According to HSE06@PBE, the (001) surface of ZrS2 [P21/c] (9.3 Å film) has an electron affinity of 3.80 eV.

According to MACE-MPA-0 (machine-learned potential), hexagonal Na3Sb [P63/mmc] has a volume of 29.3 Å³/atom. As measured, it has a volume of 29.48 Å³/atom (diffraction).

According to GGA-PBEsol, Y₃InN₄ [Pm3̄m, cubic] has a volume of 13.9 Å³/atom.

At the SevenNet-l3i5+D3(BJ) (machine-learned potential) level, ordered W₀.₂₅Mo₀.₇₅Se₁.₅Te₀.₅ [Pm, monoclinic] shows a bulk modulus of 48 GPa.